Simulation summary

Calculations on monoclinic Mo₂MnMgO₈ (space group P2) ((010)-plane biaxial strain: -0.5%) with HSE yield a lattice constant a of 4.727 Å, a lattice constant b of 5.769 Å, a c-axis length of 4.886 Å, a density ρ of 4.974 g/cm3, an average distance from each atom to its closest neighbor of 1.850 Å and a minimum first-shell distance around O of 1.762 Å. With r²SCAN, we obtain for rhombohedral GaFe₃Mg₂ (space group R-3m) a magnetic moment of 1.21 Bohr magnetons per atom. With HISS, we obtain for tetragonal Pd₃AuY₂ (space group P4mm) a computed band-gap energy of 0.00 eV. Calculations on Cs2Ba2PAs (space group P4mm) with MACE-MPA-0 (machine-learned potential) yield a heat of formation of -0.70 eV atom⁻¹. With GGA-PBEsol, we obtain for monoclinic AgCu₂AsSeS₃ (space group Cm) an atomic volume of 19.8 Å³/atom. Calculations on rhombohedral SnCaO₃ (space group R-3) with PBEsol+D3(BJ) (remark: doubtful) yield a hole effective mass (harmonic mean over directions) of 2.309 m_e. With r²SCAN, we obtain for TiP-type HfAs ((0001)-plane biaxial strain: +2%) a lattice constant a of 3.863 Å, a c-axis length of 12.44 Å, a density ρ of 10.47 g/cm3, an average distance from each atom to its closest neighbor of 2.690 Å, a minimum first-shell distance around As of 2.661 Å and a maximum first-shell bond length around arsenic of 2.780 Å. In experiments on unstrained HfAs (P63/mmc), a = 3.765, c = 12.672 Å (powder X-ray diffraction). With MS1, we obtain for hexagonal Ni₂Au₃Ba (space group P6/mmm) an atomic volume of 18.7 Å³/atom. With AM05, we obtain for tetragonal FeTiN (space group P4/nmm) (↑↑↓↓ spin order) a magnetic moment of 0.00 Bohr magnetons per atom. Calculations on tetragonal CuW₂Ta₂ (space group I4/mmm) with GGA-PBEsol yield a wavenumber of the lowest-lying optical phonon at the Brillouin zone centre (negative if imaginary) of 100.9 cm^-1. Calculations on orthorhombic NiCuSbS₃ (space group P2₁2₁2₁) with GGA-PBEsol (remark: doubtful: the gap is so narrow that the bands may be inverted) yield a me* of 0.39 m_e. With GGA-PBEsol, we obtain for monoclinic Sn₄Pb₄Se₂Te₃S₃ (space group Pm) (remark: doubtful: the gap is so narrow that the bands may be crossed or inverted) a computed Eg (direct) of 0.181 eV. Calculations on orthorhombic Cu₂Rh₅ (space group Immm) with HSE12s yield an atomic volume of 13.1 Å³/atom. With GGA-PBEsol, we obtain for tetragonal ordered PdS₀.₅Se₀.₅ (space group P-4m2) an elastic modulus C13 of 105.3 GPa, an elastic modulus C33 of 224.5 GPa, an elastic modulus C44 of 9.78 GPa, a Hill-averaged Poisson ratio of 0.427, a longitudinal wave velocity of the polycrystalline aggregate of 4.285 km s⁻¹ and a polycrystalline shear wave velocity of 1.528 km s⁻¹. Calculations on HfTaAl (space group P63/mmc) with MACE-MPA-0 (machine-learned potential) yield an atomic volume of 18.1 Å³/atom. Calculations on hexagonal GaRu₃Ge₂ (space group P6/mmm) (ordered P6/mmm structure with 30% unlike-atom pairs) with HSE (remark: doubtful: it includes the strain energy of another functional's geometry) yield a heat of formation of -0.06 eV atom⁻¹. Calculations on AlS (space group P63/mmc) with AK13 yield a hole effective mass (harmonic mean over directions) of 1.008 m_e. With GGA-PBEsol, we obtain for orthorhombic Cu₂Fe₃Co₃ (space group Cmmm) (remark: without LO-TO splitting) a maximum zone-center phonon frequency (no LO-TO splitting) of 297 cm^-1. Calculations on orthorhombic Al₂Ni₂RhCu (space group Amm2) with GGA-PBEsol yield a heat of formation of -0.44 eV atom⁻¹. With SevenNet-0 (machine-learned potential), we obtain for monoclinic Ni₄Fe₅Si₃ (space group C2/m) (remark: doubtful: it relaxed to a cell whose proportions differ from the given one's by over 8%) a shear modulus (VRH average) of 40.48 GPa, a polycrystalline Young's modulus (Hill) of 113.5 GPa, a Hill-averaged Poisson ratio of 0.402, a longitudinal wave velocity of the polycrystalline aggregate of 5.722 km s⁻¹, a polycrystalline shear wave velocity of 2.312 km s⁻¹ and a Debye temperature ΘD from the average sound velocity of 351.2 K. Calculations on monoclinic InYCl₆ (space group C2) with HSE06+D3(BJ) yield a median energy of optical transitions of 10.12 eV. With r²SCAN, we obtain for monoclinic InTlSe (space group C2/m) a minimum first-shell distance around Tl of 3.048 Å and a maximum first-shell bond length around thallium of 3.452 Å. With MACE-MPA-0 (machine-learned potential), we obtain for BaAuAg (space group C2/m) (-0.75% uniaxial strain along [100]) an E_strained − E_unstrained of 0.213 meV per atom and a stress along the uniaxial loading direction (positive for tension) of -0.305 GPa. Calculations on BaCuO2 (space group Cmmm) with WC yield an atomic volume of 15.0 Å³/atom.